Simulation summary

formula	space group	system	method	remark	result	measured
La2GaSb4	P-4m2	neutral Ga-on-La antisite, 28-atom cell, from the pure elements	r²SCAN	-	defect formation enthalpy ΔHf 3.81 eV	-
La2PdO2 (100)	I4/mmm, No. 139	9.9 Å slab	MACE-MPA-0 (machine-learned potential)	-	surface energy σ 0.70 J m-2	-
BaSr2Ru3O9	R3m, No. 160	-	LDA	doubtful: it includes the strain energy of another functional's geometry	formation energy referenced to the R-3m phases of BaRuO3 and SrRuO3 4.118 meV atom⁻¹	-
Sr6SeTe5	C2/m, No. 12	-	r²SCAN	-	formation enthalpy -2.09 eV per atom	-
Rb2ReFCl5	I4mm, No. 107	-	DD-r²SCANH	-	theoretical largest spacing between adjacent energy levels near the Fermi level 4.958 eV; theoretical electronic gap between occupied and empty levels 4.958 eV; max. atomic spin moment ms 1.736 μB	-
MnPdNi4	F-43m, No. 216	neutral missing Pd atom (v(Pd)), relative to the pure elements, supercell of 24 atoms	optB88-vdW	doubtful: it includes the strain energy of another functional's geometry	defect formation enthalpy ΔHf 1.90 eV	-
hcp gold	-	-	r²SCAN	doubtful: the k-mesh, or the interpolation on it, may be too coarse	cell parameter a 2.884 Å; lattice parameter c 4.901 Å	a = 2.9, c = 4.88 Å (diffraction)
BaTl2Cr2O8	R-3m, No. 166	-	r²SCAN	-	cell parameter a 5.759 Å; lattice parameter c 22.21 Å	-
TiV2	I4/mmm	(110) surface, 8.6 Å film	r²SCAN	-	electron work function 4.68 eV	-
beta-BiFeO3	Pnma	(001) surface, 8.1 Å film	r²SCAN	not the ground state; doubtful	EA 4.44 eV	-
Ba2ZnIn	-	thin (110)-oriented layer, ≈14 Å thick, Ba → Ca substitution at the outermost Ba sites	r²SCAN	-	average DOS within approximately ±0.2 eV of the Fermi level 0.776 states/eV per atom	-
LaAg5	P6/mmm	Mg substituting for Ag (6-fold site), 1 in 30	GGA-PBEsol	-	average DOS within approximately ±0.4 eV of the Fermi level 0.629 states/eV per atom	-
Y5Cu4Ga	P4/mmm, No. 123	Si on the Ga site (Si(Ga)), on 1 of 4 sublattice sites	GGA-PBEsol	-	substitutional energy 0.00 eV	-
ordered Mg0.25Cd0.5Hg0.25Se	I-42m, No. 121	-	LDA	doubtful: it includes the strain energy of another functional's geometry	formation enthalpy -0.62 eV per atom	-
W2GaSi3	P4mm, No. 99	neutral missing W atom (v(W)) (next to 1 Ga and 9 Si), relative to the pure elements, supercell of 24 atoms	PET-OMat-S (machine-learned potential)	-	defect formation enthalpy ΔHf 3.54 eV	-
LaAu7Zn5	C2	-	GGA-PBEsol	-	average DOS within approximately ±0.4 eV of the Fermi level 0.362 states/eV per atom	-
BiInSe3	Pnma, No. 62	-	PET-MAD-S 1.6 (machine-learned potential)	-	volume 28.2 Å³/atom	-
Pd3InSn2	C2/m, No. 12	Zn on the In site (Zn(In)), on 1 of 6 sublattice sites	r²SCAN	-	average DOS within approximately ±0.4 eV of the Fermi level 0.414 states/eV per atom	-
Y5Ru2O12	C2/m, No. 12	-	HISS	-	magnetization M 0.26 μ_B/atom	-
Ti8C4N3O	R-3m	neutral Ti vacancy (next to 3 C, 2 N and 1 O), 32-atom cell	r²SCAN	-	average outward displacement of the defect's nearest neighbors 0.080 Å; maximum host-atom displacement Δr_max 0.100 Å	-
ordered Cd0.25Zn0.75S0.25Te0.75	Pm, No. 6	neutral missing Te atom (v(Te)) (site 6 of 6), calculated in a cell of 32 atoms	r²SCAN	-	average outward displacement of the defect's nearest neighbors -0.191 Å; maximum host-atom displacement Δr_max 1.115 Å	-
Li4SeO5 (001)	C2/c, No. 15	15.5 Å slab	HSE06	-	IP 6.63 eV	-
BaScAu (100)	P4/nmm, No. 129	12.0 Å slab	r²SCAN	-	electron work function 2.52 eV	-
Pt3Sn4	R-3m, No. 166	-	AM05	-	average DOS within approximately ±0.4 eV of the Fermi level 0.332 states/eV per atom	-